Task: estimate the r2SCAN result for Rh2Ni2Mg3In [Fmmm] (remark: without LO-TO splitting).
Answer: maximum zone-center phonon frequency (no LO-TO splitting) 342 cm-1

Q: What does r2SCAN give for Nb3Ru [Fm-3m] (remark: without LO-TO splitting)?
A: The maximum zone-center phonon frequency (no LO-TO splitting) is 233 cm-1.

Q: What does PBEsol give for KAcSeTe [R3m] (remark: without LO-TO splitting)?
A: The maximum zone-center phonon frequency (no LO-TO splitting) is 137 cm-1.

Task: estimate the HSE06 result for Ag4ZnCuAl2 [Cmmm] (lattice fixed to that of Pd4ZnCuAl2) (remark: without LO-TO splitting).
Answer: maximum zone-center phonon frequency (no LO-TO splitting) 305 cm-1

Q: What does r2SCAN give for 2H-YCuO2 [P63/mmc] (remark: without LO-TO splitting)?
A: The maximum zone-center phonon frequency (no LO-TO splitting) is 737 cm-1.

Q: What does r2SCAN give for Mg2Cd3Se3Te2 [R3m] (uniaxial [0001] strain of -2.4%) (remark: without LO-TO splitting)?
A: The maximum zone-center phonon frequency (no LO-TO splitting) is 318 cm-1.

Q: What does rVV10 give for VTiMo2Te8 [Pmm2] (remark: without LO-TO splitting)?
A: The maximum zone-center phonon frequency (no LO-TO splitting) is 267 cm-1.

Task: estimate the PBEsol result for ScGaWO6 [P-31c] (on the lattice of ScInWO6) (remark: without LO-TO splitting).
Answer: maximum zone-center phonon frequency (no LO-TO splitting) 732 cm-1

Q: What does MACE-MPA-0 (machine-learned potential) give for Ni2AuSn [Cmcm] (remark: without LO-TO splitting)?
A: The maximum zone-center phonon frequency (no LO-TO splitting) is 201 cm-1.

Task: estimate the PET-OMAD-S+D3(BJ) (machine-learned potential) result for In2CS [P-4m2] (remark: without LO-TO splitting).
Answer: maximum zone-center phonon frequency (no LO-TO splitting) 577 cm-1

Task: estimate the HSE06 result for A15 V3Pt [Pm-3n] (+1.5% uniaxial strain along [110]) (remark: without LO-TO splitting).
Answer: maximum zone-center phonon frequency (no LO-TO splitting) 281 cm-1

Q: What does r2SCAN give for GaAl2P2As [P3m1] (uniaxial [11-20] strain of -1%) (remark: without LO-TO splitting)?
A: The maximum zone-center phonon frequency (no LO-TO splitting) is 442 cm-1.

Task: estimate the r2SCAN result for TaCo2Al [Fm-3m] (-2.25% uniaxial strain along [110], other dimensions held) (remark: without LO-TO splitting).
Answer: maximum zone-center phonon frequency (no LO-TO splitting) 352 cm-1

Task: estimate the r2SCAN result for YNi4Si [Cmmm] (remark: without LO-TO splitting).
Answer: maximum zone-center phonon frequency (no LO-TO splitting) 388 cm-1

Q: What does r2SCAN give for In3AlP3Sb [Pmm2] ((100) in-plane biaxial strain of +1%) (remark: without LO-TO splitting)?
A: The maximum zone-center phonon frequency (no LO-TO splitting) is 377 cm-1.

Task: estimate the PBEsol result for Cs2TiSe3 [Cmcm] (lattice fixed to that of Cs2ZrSe3) (remark: without LO-TO splitting).
Answer: maximum zone-center phonon frequency (no LO-TO splitting) 350 cm-1

Q: What does r2SCAN give for NbPdPt [I4mm] (remark: doubtful: differences from other cells or methods may come from unequal k-meshes, smearings or other settings; without LO-TO splitting)?
A: The maximum zone-center phonon frequency (no LO-TO splitting) is 200 cm-1.

Task: estimate the AM05 result for MgGeS2 [R-3m] (remark: without LO-TO splitting).
Answer: maximum zone-center phonon frequency (no LO-TO splitting) 271 cm-1

Q: What does optB88-vdW give for HfSe2 [P63mc] (remark: without LO-TO splitting)?
A: The maximum zone-center phonon frequency (no LO-TO splitting) is 222 cm-1.

Q: What does PET-OMAD-S (machine-learned potential) give for SrCaAgBi [F-43m] (remark: without LO-TO splitting)?
A: The maximum zone-center phonon frequency (no LO-TO splitting) is 145 cm-1.

Task: estimate the r2SCAN result for zircon-type LuVO4 [I41/amd] (+2.4% uniaxial strain along [001]) (remark: without LO-TO splitting).
Answer: maximum zone-center phonon frequency (no LO-TO splitting) 915 cm-1
Experiment gives unstrained LuVO4 (I41/amd) a highest zone-centre phonon of 900 cm⁻¹ (single crystal, polarized micro-Raman spectroscopy).

Task: estimate the SG4 result for SrNiSeO6 [P312] (P = 6 GPa) (remark: without LO-TO splitting).
Answer: maximum zone-center phonon frequency (no LO-TO splitting) 726 cm-1

Q: What does HSE06 give for SrLa2Hg3 [P4/mmm] (shear strain of +1.5% between the [100] and [001] directions) (remark: without LO-TO splitting)?
A: The maximum zone-center phonon frequency (no LO-TO splitting) is 104 cm-1.

Task: estimate the HSE06 result for In3Ga2P3As2 [Imm2] (+2% biaxial strain parallel to (001), zero out-of-plane strain) (remark: without LO-TO splitting).
Answer: maximum zone-center phonon frequency (no LO-TO splitting) 334 cm-1